First-principles data

| compound | space group | case | method | remark | result | lab value |
|---|---|---|---|---|---|---|
| Ru | Fm3̄m | - | DFT (LDA) | - | DOS within ~0.2 eV of E_F 1.067 states/eV per atom; average electron speed at the Fermi level 6.840 10⁵ m/s | - |
| Ca₃Al₃Sn₂NbO₁₄ | P321 | - | DFT (LDA) | doubtful: it includes the strain energy of another functional's geometry | formation energy from the elements -2.88 eV/atom | - |
| C₄H₆N₄O₃S₂ | P1̄ | at 6 gigapascals | HSE06+D3(BJ) | - | calculated lowest direct band-gap energy E_dir 4.219 eV | - |
| CoGa2S4 | I-4 | spins up-up-down | DFT (r2SCAN) | - | total magnetic moment per atom 0.14 μ_B/atom | - |
| Sc₂PdSi₂ | C2/m | +2.4% strain along [001], no Poisson relaxation | DFT (r2SCAN) | doubtful: the average over energy may be far from the value at the Fermi level itself, and can even change the other way | DOS within ~0.2 eV of E_F 0.690 states/eV per atom | - |
| CsAu | Pm3̄m | - | PET-OMat-S+D3(BJ) (machine-learned potential) | - | atomic volume 38.2 Å3/atom | volume 38.71 Å³/atom (diffraction) |
| CrCo2CuN | P4/mmm | - | SevenNet-l3i5 (machine-learned potential) | - | lowest optical phonon frequency at Γ (imaginary shown as negative) 98.78 cm^-1 | - |
| C₆H₂B₂Cl₂Se₄ | P1̄ | -3% (001) biaxial strain, out-of-plane dimension fixed | rVV10 | - | E(ε) − E(0) 2.968 meV per atom; mean biaxial stress (tension positive) -0.937 GPa | - |
| 1T-PdSe₂ | P3̄m1 | uniaxial strain ε = +1% along [11̄00] | DFT (LDA) | - | atomic volume 18.7 Å3/atom | unstrained PdSe2 (Pbca): volume 21.20 Å³/atom (diffraction) |
| orthorhombic Ni₂Si | - | uniaxial strain ε = +2% along [010] | hybrid DFT (HSE06) | - | DOS within ~0.4 eV of E_F 0.270 states/eV per atom | - |
| C₁₀H₁₂N₄O₅Te | P1 | - | rVV10 | - | lowest optical phonon frequency at Γ (imaginary shown as negative) 60.88 cm^-1 | - |
| SrAl₂S₄ | I422 | - | hybrid DFT (HSE06) | - | calculated density 2.706 g/cm³; average nearest-neighbor distance ⟨d_NN⟩ 2.387 Å; a-axis length 7.500 Å; lattice constant c 5.887 Å; mean bond length between the Sr site and its 8 nearest neighbours 3.176 Å | - |
| Ta₂TiWN₂ | P2₁/m | - | SevenNet-0 (machine-learned potential) | without LO-TO splitting | maximum zone-center phonon frequency (no LO-TO splitting) 511 cm^-1 | - |
| CoMnS3 | P21/m | - | DFT (LDA) | - | total magnetic moment per atom 0.45 μ_B/atom | - |
| C₆H₂F₄O₂ | P2₁/c | - | HSE06+D3(BJ) | - | calculated bandgap 4.35 eV | - |
| Ni3Ag3Sn2 | P4mm | -1.2% biaxial strain in the (001) plane | PET-OMat-S (machine-learned potential) | doubtful: it relaxed to a cell whose proportions differ from the given one's by over 8% | atomic volume 16.0 Å3/atom | - |
| C₁₄H₁₂O₈S₄ | P1̄ | at 3 gigapascals | r2SCAN+D3(BJ) | - | maximum first-shell bond length around sulfur 1.752 Å; volumetric strain -15.30 % | - |
| Rh₂In₂Sn | P3̄m1 | - | HISS | - | C33 240.8 GPa; C44 61.65 GPa; Hill-averaged Poisson ratio 0.319; polycrystalline longitudinal sound velocity 4.807 km/s; polycrystalline transverse sound velocity 2.480 km/s; Debye temperature derived from elastic moduli 311.4 K | - |
| FeCo₂Al₃ | I4/mmm | - | PBEsol+DMFT | - | maximum long-time d-shell magnetic moment in the paramagnetic phase 0.292 μ_B; largest instantaneous d-shell magnetic moment 1.616 μ_B; quasi-particle mass in units of the bare band mass 1.405 | - |
| PbAl₂HfO₆ | Amm2 | - | DFT (r2SCAN) | - | median photon energy hν for optical transitions 8.584 eV | - |
| MgCd₆S₇ | R3m | - | PET-OMat-S (machine-learned potential) | - | atomic volume 25.7 Å3/atom | - |
| Ba₂YFe₃O₈ | P4/mmm | (100) in-plane biaxial strain of -0.75% | DFT-PBEsol | - | total magnetic moment per atom 0.75 μ_B/atom | - |
| Mn₃HgS₄ | Pmm2 | - | PBEsol+DMFT | not the ground state | maximum long-time d-shell magnetic moment in the paramagnetic phase 4.800 μ_B; largest instantaneous d-shell magnetic moment 4.821 μ_B | - |
| Zn₃Hg₃Se₅Te | P3m1 | - | DFT-PBEsol | - | bulk modulus B 54 GPa | - |
| delta′-Ti₂N | - | - | DFT-PBEsol | - | atomic volume 12.3 Å3/atom | volume 12.58 Å³/atom (diffraction) |
| In2GaPBi2 | I-4m2 | on the lattice of In2GaPSb2 | DFT (r2SCAN) | - | C44 31.14 GPa; Hill-averaged Poisson ratio 0.325; polycrystalline longitudinal sound velocity 3.639 km/s; polycrystalline transverse sound velocity 1.853 km/s; Debye temperature derived from elastic moduli 199.4 K | - |
| CoPd | Pmma | - | MS2 | - | total magnetic moment per atom 1.14 μ_B/atom | CoPd (alloy, Fm-3m): saturation moment per atom 1.165 μB (magnetic induction) |
| MoTlOF₂ | P4/mmm | - | DFT (r2SCAN) | doubtful | largest local magnetic moment (spin contribution) 0.912 μ_B | - |
| C₄Cl₃CoO₄Ge | R3 | - | rVV10 | - | atomic volume 19.0 Å3/atom | - |
| BaPtIrGe₂ | I4̄m2 | - | MS0 | - | atomic volume 21.4 Å3/atom | - |
| MgCdHg₂Se₄ | P4mm | - | PET-MAD-S 1.6 (machine-learned potential) | without LO-TO splitting | maximum zone-center phonon frequency (no LO-TO splitting) 210 cm^-1 | - |
| WCo₇ | Fm3̄m | +2% (001) biaxial strain, out-of-plane dimension fixed | v2-sregTM | - | total magnetic moment per atom 1.05 μ_B/atom | - |